Computed values

With LDA, we obtain for rubidium azide (space group P4/mmm, No. 123) (remark: doubtful: it includes the strain energy of another functional's geometry) a formation energy of -0.39 eV/atom. In the lab, RbN3 (I4/mcm) shows a formation enthalpy of -0.29 kJ/mol.
Calculations on CuAu2Zr6 (space group C2/m, No. 12) (+1.2% shear strain between [010] and [100]) with SevenNet-0 (machine-learned potential) yield an energy difference ΔE with respect to the unstrained lattice of 0.207 meV atom⁻¹ and a shearing stress (τ) of 0.263 GPa.
With PET-OMAD-S (machine-learned potential), we obtain for Zn2Hg2SeTe3 (space group Cm) a mean atomic volume of 29.7 Å^3/atom.
With PBE+D3(BJ), we obtain for TaMoSSe3 (space group P3m1) (+0.5% biaxial strain in the (0001) plane) a mean atomic volume of 20.1 Å^3/atom.
With PBEsol, we obtain for Hf4Al2CN (space group P-3m1) (+1.5% biaxial strain in the (0001) plane, other dimensions held) an avg. NN distance rNN of 2.427 Å, a distance from aluminum to the closest atom in its first coordination shell of 2.966 Å and a distance from aluminum to the furthest atom in its first coordination sphere of 3.252 Å.
With PBEsol, we obtain for a sheet of W2Se3O a frequency of the lowest Γ-point optical mode (negative values denote imaginary frequencies) of 113.2 cm⁻¹.
With HSE06@PBE, we obtain for Al3Ga3As5Sb (space group Cm, No. 8) (-1% biaxial strain in the (001) plane) a theoretical min. direct gap of 1.310 eV.
Calculations on Mo2WNbS8 (space group Cm, No. 8) (+2.4% uniaxial strain along [010], other dimensions held) with LDA yield a theoretical Eg of 0.00 eV.
Calculations on B20 ruthenium monosilicide with PW91 yield a mean atomic volume of 13.5 Å^3/atom.
Calculations on NbTaLi2O6 (space group R-3, No. 148) (-1.2% uniaxial strain along [0001]) with PBEsol yield a lattice constant a of 5.186 Å, a cell length c of 13.56 Å, a D_calc of 6.051 g cm⁻³, an avg. NN distance rNN of 1.980 Å, a distance from tantalum to the closest atom in its first coordination shell of 1.981 Å and a distance from tantalum to the furthest atom in its first coordination sphere of 1.981 Å.
With PBEsol, we obtain for VBe12 (space group I4/mmm, No. 139) an electronic density of states near the Fermi level (within about 0.4 eV) of 0.231 states/eV per atom, a spin polarisation near the Fermi level of -0.94 % and a maximum atom-resolved spin moment of 0.311 μ_B.
Calculations on ordered In0.5Ga0.5As (space group P3m1, No. 156) (-1.5% biaxial strain in the (0001) plane, other dimensions held) with PET-OMat-S (machine-learned potential) yield a frequency of the lowest Γ-point optical mode (negative values denote imaginary frequencies) of 42.05 cm⁻¹.
Calculations on GaInO3 (space group R3c, No. 161) (+3% biaxial strain in the (0001) plane, other dimensions held) with PBEsol (remark: doubtful) yield a harmonic mean of the directional hole effective masses of 1.712 m0.
Calculations on CuAlSe2 (space group Amm2) with rev-vdW-DF2 yield a mean atomic volume of 20.4 Å^3/atom. In experiments on CuAlSe2 (I-42d), the volume is 21.54 Å³/atom (diffraction).
Calculations on CaLi2Si2O6 (space group R-3, No. 148) with MACE-MPA-0 (machine-learned potential) yield a frequency of the lowest Γ-point optical mode (negative values denote imaginary frequencies) of 88.62 cm⁻¹.
Calculations on a sheet of antimony telluride (+4% uniaxial strain in its plane, at right angles to a shortest lattice vector) with PBE+D3(BJ) yield an ionization potential (IP) of 4.77 eV.
Calculations on rutile vanadium dioxide with vdW-DF-C09 yield a net magnetic moment μ of 0.33 μB/atom.
With PBEsol, we obtain for NiCo2Si6 (space group I4/mmm, No. 139) (+2% biaxial strain in the (001) plane) a relative change in the (001) interplanar spacing of -2.165 %.
With PET-OMat-S (machine-learned potential), we obtain for Ge5Si (space group P3m1, No. 156) (at 0.5 GPa) (remark: without LO-TO splitting) a highest optical phonon frequency at Γ of 382 cm⁻¹.
With PBEsol, we obtain for ordered Cd0.8Hg0.2S (space group P3m1, No. 156) a lattice constant a of 4.138 Å, a cell length c of 33.66 Å, a D_calc of 5.392 g cm⁻³ and an avg. NN distance rNN of 2.529 Å. As measured, Cd0.8Hg0.2S (phase not stated) has a density of 5.492 g/cm³ (orthorhombic, calculated from X-ray cell).
With PBEsol, we obtain for PtSi (space group Fm-3m) (at 12 GPa) a mean atomic volume of 14.7 Å^3/atom. Experimentally, PtSi (Pnma) at ambient pressure has a volume of 14.79 Å³/atom (diffraction).
Calculations on GaBiO3 (space group R-3c, No. 167) with PBE+D3 yield a theoretical Eg of 2.36 eV.
Calculations on GaYP2 (space group P3m1, No. 156) (on the lattice of InGaP2) with PBE0@PBE yield a theoretical Eg of 2.00 eV.
With r2SCAN, we obtain for Al2Ba (space group Fd-3m, No. 227) a Poisson's ratio from the Hill-averaged bulk and shear moduli of 0.201, a polycrystalline longitudinal sound velocity of 4.603 km s⁻¹, a polycrystalline transverse sound velocity of 2.815 km s⁻¹ and a Debye temperature ΘD from the average sound velocity of 313.6 K.
Calculations on SnGeSTe (space group R3m, No. 160) (+2.25% shear strain between [1-100] and [0001]) with SCAN yield an average electron effective mass of 0.18 m0.
With r2SCAN+rVV10, we obtain for TiHfSr2O6 (space group Pmm2, No. 25) an average electron effective mass of 1.33 m0.
With PET-OMAD-S (machine-learned potential), we obtain for ordered Ba0.5Ca0.5Sb2 (space group Pm, No. 6) a mean atomic volume of 30.8 Å^3/atom.
With r2SCAN, we obtain for PbGeCSe (space group R3m) (at 2 GPa) a harmonic mean of the directional hole effective masses of 0.443 m0.
Calculations on Au2Ag (space group Immm, No. 71) with PBEsol yield a frequency of the lowest Γ-point optical mode (negative values denote imaginary frequencies) of 69.64 cm⁻¹.
With GFN1-xTB (tight binding), we obtain for GeSi4C4Sn (space group P3m1, No. 156) (-1.6% biaxial strain in the (11-20) plane) a mean atomic volume of 13.1 Å^3/atom.
Calculations on a sheet of FeCrO4 (+1.5% uniaxial strain in its plane, at right angles to a shortest lattice vector) with PBE+U yield an electronic density of states near the Fermi level (within about 0.2 eV) of 0.076 states/eV per atom, a spin polarisation near the Fermi level of 100 % and a maximum atom-resolved spin moment of 3.467 μ_B.
Calculations on delta-hafnium nitride (+2.25% biaxial strain in the (001) plane) with MACE-MPA-0 (machine-learned potential) (remark: without LO-TO splitting) yield a highest optical phonon frequency at Γ of 404 cm⁻¹.